Calculated properties

1. MgInSnBi (P4mm): DFT-r2SCAN density of states N(E) averaged over approximately E<sub>F</sub> ± 0.2 eV 0.380 states/eV per atom, average Fermi velocity 9.676 10⁵ m/s
2. rock-salt InN (Fm-3m): rev-vdW-DF2 density of states N(E) averaged over approximately E<sub>F</sub> ± 0.2 eV 0.114 states/eV per atom, Voigt–Reuss–Hill shear modulus 98.08 GPa, Hill-averaged Young's modulus 244.4 GPa, C<sub>11</sub> 263.2 GPa, C<sub>12</sub> 108.9 GPa, C<sub>44</sub> 115.2 GPa
3. Heusler TaCo<sub>2</sub>Al, under biaxial strain of +0.5% in the (001) plane: MVS density of states N(E) averaged over approximately E<sub>F</sub> ± 0.2 eV 0.208 states/eV per atom, average Fermi velocity 4.477 10⁵ m/s, spin polarization P close to the Fermi level 98.74 %, maximum site-projected spin moment 1.185 Bohr magnetons [measured: unstrained TaCo2Al (Fm-3m): ordered moment = 0.75 μB (for Co)]
4. ScTe (P63/mmc), +1.5% biaxial strain in the (10-10) plane, other dimensions held: DFT-HSE06 density of states N(E) averaged over approximately E<sub>F</sub> ± 0.2 eV 0.454 states/eV per atom, E(ε) − E(0) 5.532 meV/atom, half-trace of the in-plane stress tensor (compression negative) 2.280 GPa
5. PbSnGePAs (P1, No. 1): DFT-HSE06 density of states N(E) averaged over approximately E<sub>F</sub> ± 0.2 eV 0.115 states/eV per atom
6. ordered Hf<sub>0.2</sub>Zr<sub>0.8</sub>N (I4/mmm, No. 139), under biaxial strain of -2.4% in the (001) plane: EV93 density of states N(E) averaged over approximately E<sub>F</sub> ± 0.2 eV 0.306 states/eV per atom
7. MoAu<sub>8</sub> (I4/mmm, No. 139): rMS-RPBEl density of states N(E) averaged over approximately E<sub>F</sub> ± 0.2 eV 0.661 states/eV per atom
8. Nb<sub>3</sub>Co<sub>2</sub>Mo<sub>2</sub> (R-3m, No. 166): r²SCAN+rVV10 density of states N(E) averaged over approximately E<sub>F</sub> ± 0.2 eV 0.784 states/eV per atom, spin polarization P close to the Fermi level 12.10 %, maximum site-projected spin moment 1.818 Bohr magnetons
9. TiNi3 (I4/mmm): BEEF-vdW density of states N(E) averaged over approximately E<sub>F</sub> ± 0.2 eV 0.821 states/eV per atom, average Fermi velocity 2.173 10⁵ m/s, energy difference ΔE with respect to the P63/mmc phase 55.20 meV/atom
10. HfMnCoPt (Pmmm, No. 47), under biaxial strain of -0.5% in the (001) plane: optB86b-vdW density of states N(E) averaged over approximately E<sub>F</sub> ± 0.2 eV 0.639 states/eV per atom, average Fermi velocity 3.642 10⁵ m/s, spin polarization P close to the Fermi level -64.40 %, maximum site-projected spin moment 3.037 Bohr magnetons
11. Ti<sub>3</sub>Au<sub>5</sub> (P4/mmm, No. 123): DFT-r2SCAN density of states N(E) averaged over approximately E<sub>F</sub> ± 0.2 eV 0.595 states/eV per atom, spin polarization P close to the Fermi level 24.34 %, maximum site-projected spin moment 0.728 Bohr magnetons
12. Pd<sub>6</sub>S (R-3m, No. 166): rev-vdW-DF2 density of states N(E) averaged over approximately E<sub>F</sub> ± 0.2 eV 0.864 states/eV per atom